Computed values

## C2H5NCl (C2/m)
r2SCAN+D4 results
ρ: 1.37 g/cc

## ErNaTe2 (R-3m, #166)
r2SCAN+rVV10 results
remark: 4f levels left out
calculated bandgap: 1.5 eV

## SnIrRuLu (F-43m, #216)
r²SCAN results
calculated bandgap: 0.0 eV

## CrRb2GeCl6 (I4/mmm, #139)
r2SCAN+U+rVV10 results
volume: 26 A^3/atom

## LuSbO4 (Cmc21)
r²SCAN results
ρ: 7.91 g/cc
energy above the convex hull of competing phases: 124 meV/atom
cohesive energy per atom: 5.52 eV/atom

## Hg3Re2O8 (P-1)
HSE06 results
calculated minimum direct energy gap: 3.02 eV

## SrCrCl4 (I4/mcm)
r2SCAN+U+rVV10 results
calculated bandgap: 2.4 eV

## cristobalite-type boron arsenate
diffusion Monte Carlo on cohesion (with LDA's fixed nodes) results
DMC cohesive energy: 5.26 eV/atom

## rock-salt rubidium hydride (Fm-3m, #225)
r2SCAN+rVV10 results
calculated minimum direct energy gap: 3.24 eV
expt.: band gap = 4.91 eV (powder, optical transmission)

## Fe5CoP3 (Amm2)
r²SCAN results
ΔE_f: -0.3 eV/atom

## Fe2UC2 (P-3m1, #164)
r²SCAN results
calculated bandgap: 0.0 eV

## RbGa3S5 (I212121)
GGA-PBE results
volume: 24 A^3/atom

## Al8Co4Mn (I4/mmm, #139)
r²SCAN results
calculated bandgap: 0.0 eV

## VSeI (P21/m, #11)
r2SCAN+rVV10 results
volume: 27 A^3/atom

## BaRb4S3 (Imm2, #44)
r²SCAN results
magnetic moment: 0.0 μB/atom

## Ti4Fe5Sb4 (P-43m)
GGA-PBE results
volume: 16 A^3/atom

## KNbWO6 (Imma)
HSE06 results
calculated minimum direct energy gap: 4.35 eV

## Tl10Na2O5I2 (C2/m, #12)
HSE06 results
calculated minimum direct energy gap: 1.27 eV

## MnCu3Se4 (P-43m, #215)
r2SCAN+rVV10 results
largest local moment: 3.14 μB
magnetic polarization J: 0.14 T
magnitude of the spin polarization at the Fermi level: 98 %
ferromagnetic stabilization energy relative to the lowest competing magnetic order: 17.1 meV per magnetic atom

## RbDy2CuSe4 (Cmcm)
HSE06 results
remark: 4f levels left out
calculated minimum direct energy gap: 1.94 eV

## BiTlCs2F6 (Fm-3m, #225)
r²SCAN results
volume: 23 A^3/atom
expt.: volume = 23.01 Å³/atom (diffraction)

## PbTh2O4F2 (P-3m1)
PBEsol, harmonic results
softest optical mode frequency at q = 0 in GGA-PBEsol (negative if unstable): 38 cm⁻¹
highest Γ-point phonon frequency without LO-TO splitting (PBEsol): 566 cm⁻¹
lowest phonon frequency at cell-doubling q-points (PBEsol, negative if imaginary): 16 cm⁻¹
largest imaginary phonon frequency from PBEsol (shown as negative, 0 if none): 0 cm⁻¹
PBEsol highest phonon frequency ω_max: 577 cm⁻¹
PBEsol mean phonon frequency ⟨ω⟩: 255 cm⁻¹

## Au3AgS2 (R-3m, #166)
vdW-DF3-opt2 results
magnetic moment: 0.0 μB/atom

## TaHfN2 (P63/mmc, #194)
r²SCAN results
ΔE_f: -1.4 eV/atom

## Hg3O2Br (P-1, #2)
the learned potential PET-MAD, at its own relaxed structure and not DFT's results
MLIP-relaxed volume: 21.60 A^3/atom
ML-potential energy of formation for structures optimised with the same potential: -0.377 eV/atom
MLIP energy above competing phases (MLIP-relaxed structures): 66 meV/atom

## Bi2WO6 (bismuth tungstate) (P2/c, #13)
HSE06 results
calculated bandgap: 3.3 eV

## LiMnP (P4/nmm)
r2SCAN+rVV10 results
volume: 16 A^3/atom

## B-niobium pentoxide
HSE06 results
calculated bandgap: 4.1 eV
expt.: Nb2O5 (amorphous): band gap = 3.4 eV

## Cs2SrBr2Cl2 (I4/mmm)
HSE06 results
calculated bandgap: 5.7 eV

## Cu15Mn2Ce2 (R-3m, #166)
GGA-PBE results
ΔE_f: 0.0 eV/atom

## CsScH2As2O8 (P21/c)
DD-r2SCANH with spin-orbit coupling results
calculated bandgap: 8.1 eV

## SrGeVO5 (Cc)
a learned potential, on a structure that the potential relaxed and DFT didn't results
MLIP-relaxed volume (no DFT relaxation): 12.50 A^3/atom
formation energy from a machine-learning potential on its own relaxed structure without DFT relaxation: -2.650 eV/atom
MLIP energy above competing phases (MLIP-relaxed structure, no DFT relaxation): -12 meV/atom